Calculated properties

1. TiMoPd2Si4 (P4/mmm), neutral Ti vacancy, 32-atom cell: DFT-PBEsol mean outward shift of the defect site's first shell of neighbours -0.070 Å, largest shift of a host atom 0.115 Å
2. monoclinic GaTe (C2/m), sheet, 1 layer thick: PBE+D3 calculated smallest direct gap 1.422 eV [measured: GaTe (C2/m): band gap 1.67 eV (nanostructure, 4 layers, room-temperature photoluminescence peak)]
3. CuI (P3m1), sheet, 2 monolayers: DFT (LDA) electron affinity 3.3 eV [measured: CuI (F-43m): electron affinity 3 eV]
4. GeSb2Se4 (R3m), neutral point defect Sb_{Ge}, 28-atom supercell, elemental reference states: r2SCAN+rVV10 (remark: doubtful: it includes the strain energy of another functional's geometry) formation energy 0.2 eV
5. In5GaSe6, sheet: DFT-PBEsol lattice constant a 3.941 Å, lattice constant b 20.51 Å, mean distance to the nearest neighbour 2.590 Å, height between the outermost atoms 5.421 Å, mean distance from Se to its 3 nearest neighbours 2.609 Å
6. Si8C7Ge (Pm), point defect P_{Si} (site 8 of 8), 3.12% P substitution: DFT-PBE lattice constant a 7.651 Å, lattice constant b 3.152 Å, lattice constant c 7.657 Å, mean distance from the doped site to its 3 nearest neighbours 1.868 Å, change in volume per atom -0.149 %
7. α-Si3N4, point defect S_{N} (site 4 of 4), sublattice concentration 1/16: DFT-r2SCAN (remark: doubtful: the moment doesn't fit the electron count, so bands are partly filled on this k-mesh) net spin moment of the cell 0.894 μB, largest spin moment on one atom 0.070 μB
8. ordered In0.25Ga0.75S (P3m1), point defect Sn_{Ga} (site 1 of 3), sublattice concentration 1/12: r2SCAN+rVV10 (remark: doubtful: it includes the strain energy of another functional's geometry) substitution energy 2.0 eV
9. Bi2Sb2SeTe5, neutral point defect V_{Bi} in a sheet, 20-atom supercell, elemental reference states: r2SCAN+rVV10 (remark: doubtful: it includes the strain energy of another functional's geometry) formation energy 2.2 eV
10. NbMoS4 (P-3m1), point defect As_{S} (site 2 of 4), 12.5% As substitution: DFT-PBE density of states within about 0.4 eV of the Fermi level 0.370 states/eV per atom
11. PtNiSi2 (Pmc21), (010) facet, 11.7 Å thick film: DFT-PBEsol work function 4.6 eV
12. Cu6TeS2Se3 (P3m1): DFT-PBEsol density 5.953 g/cm³, mean distance to the nearest neighbour 2.336 Å, lattice constant a 3.884 Å, lattice constant c 17.29 Å, mean distance from S to its 4 nearest neighbours 2.323 Å, mean distance from Te to its 4 nearest neighbours 2.452 Å